According to HSE06+D3(BJ), a N_Se center (site 5 of 5) in ZrSSe (P3m1) (1 in 15) (remark: doubtful) has a theoretical widest gap in the density of states around EF of 0.937 eV. When undoped ZrSSe (alloy, P-3m1) is measured, the band gap is 1.32 eV (optical absorption).
According to SCAN+rVV10, an Ir_Pt center (6-fold site) in Ga4Pt13Y6 (Im-3m) (1 in 26) (remark: doubtful: it includes the strain energy of another functional's geometry) has a ΔE_sub of 0.91 eV.
According to vdW-DF2, an isolated sheet of WOF3 (Cmcm) (2 layers) (remark: doubtful) has an electron work function of 5.85 eV.
At the r²SCAN level, CuAcOS (P4/nmm) shows a volume per atom of 18.2 Å³/atom.
At the HSE06 level, Pt2Mo2NbSi6 (Cm) shows a theoretical bandgap of 0.00 eV.
According to HSE06, Al3Cu7 (100) (C2/m) (12.8 Å film) has an electron work function of 4.22 eV.
At the PBEsol level, Sb substituting for Pt (site 2 of 2) in ZrTa2Pt2Se10 (P3m1) (1 in 6) (remark: doubtful: it includes the strain energy of another functional's geometry) shows a ΔE_sub of 0.87 eV.
At the PBEsol level, In2Al6As6BiSb (Cm) shows a volume per atom of 26.0 Å³/atom.
At the HSE06 level, GaIn3Te3S (Cm) shows a theoretical E_gap (HOMO-LUMO) of 0.049 eV.
At the LDA level, a Pt_Ni center (4-fold site) in Ni5AuTe8 (I-4m2) (1 in 10) shows a N(E) within ~0.4 eV of EF of 0.606 states/eV per atom.
At the HSE06 level, Ru3Hf3Ge2Si (P-62m) shows a theoretical bandgap of 0.00 eV.
At the BEEF-vdW level, the (11-20) surface of PtNi3 (R-3m) (3.9 Å film) (remark: doubtful: it includes the strain energy of another functional's geometry) shows a γ_surf of 1.94 J m-2.
According to rVV10, an isolated sheet of ZrSnO3 (R-3) (3 layers) has an ionization energy of 5.07 eV.
According to PBEsol, a neutral Ru vacancy (next to 8 Ti) in Ti2Ru3Ga (P4/mmm) (24-atom cell, from the pure elements) has a ΔEf of 3.06 eV.
According to HSE06, Al2YbSi2 (11-20) (P-3m1) (4.1 Å film) has a CBM depth below vacuum of 3.72 eV.
According to r²SCAN, a neutral Co_Rh center in CoRh3La8 (R-3m) (24-atom cell) has a mean outward relaxation of the nearest neighbours around the defect of -0.079 Å and a largest atomic shift in the host crystal of 0.097 Å.
At the PBEsol level, a neutral H interstitial in GaP (R-3m) (28-atom cell, P-rich) shows a ΔEf of 1.56 eV.
At the rVV10 level, PtSnMoS6 (P312) shows a bulk modulus of 39 GPa.
According to PET-OMat-S+D3(BJ) (machine-learned potential), SbAsSSe2 (Cm) has a shear modulus (VRH average) of 20.76 GPa, a Young's modulus E in the Hill approximation of 51.83 GPa, an ω_max(Γ) of the simulation cell of 252.8 cm⁻¹, a mixing enthalpy with respect to R-3m Sb2SSe2 and R-3m As2SSe2 of 2.461 meV/atom and a polycrystalline Poisson's ratio ν (Hill average) of 0.248.
At the PBEsol level, Se substituting for As in Cu3AsS4 (Pmn21) (1 in 4) shows a N(E) within ~0.4 eV of EF of 0.336 states/eV per atom.
At the PET-OMat-S (machine-learned potential) level, FeCo4Pd4Pt (Pmm2) shows a bulk modulus of 147 GPa.
At the LDA level, an As_Sb center (site 1 of 3) in Al2In2PSb3 (P1) (1 in 12) shows a ΔE_sub of -0.28 eV.
At the MEAM (force field) level, CoFe6 (0001) (R-3m) (17.0 Å film) shows a γ_surf of 2.63 J m-2.
According to SCAN, a Pb_In center (10-fold site) in In2La3Ba (Pmc2_1) (1 in 8) has a N(E) within ~0.4 eV of EF of 0.979 states/eV per atom.
At the HSE06 level, In3Sc2 (110) (P4/m) (10.0 Å film) (remark: doubtful: it includes the strain energy of another functional's geometry) shows a γ_surf of 1.33 J m-2.
According to vdW-DF, AlPtWNb5 (Pmm2) (remark: doubtful: it includes the strain energy of another functional's geometry) has an E_form of -0.22 eV/atom.
At the HSE06 level, an In_Al center (site 2 of 2) in D022 Al3Ta (1 in 27) shows a N(E) within ~0.4 eV of EF of 0.129 states/eV per atom.
According to MS1, the (110) surface of SrMg3La2 (P4/mmm) (11.3 Å film) (remark: doubtful: it includes the strain energy of another functional's geometry) has a γ_surf of 0.69 J m-2.
According to r2SCAN+SOC, the (100) surface of MoB (I41/amd) (7.8 Å film) has a N(E) within ~0.2 eV of EF of 0.643 states/eV per atom.
According to HISS, Bi4Sc5Te (100) (I4/m) (9.3 Å film) has a theoretical bandgap of 0.00 eV.
According to PET-OMat-S (machine-learned potential), a neutral Y-on-La antisite in LaYAsSb (R3m) (28-atom cell, from the pure elements) has a ΔEf of 0.19 eV.
At the r2SCAN+D3(BJ) level, a Se_As center (site 2 of 2) in Ba2GeAs2 (P2_1/c) (1 in 16) (remark: doubtful: it includes the strain energy of another functional's geometry) shows a ΔE_sub of -0.78 eV.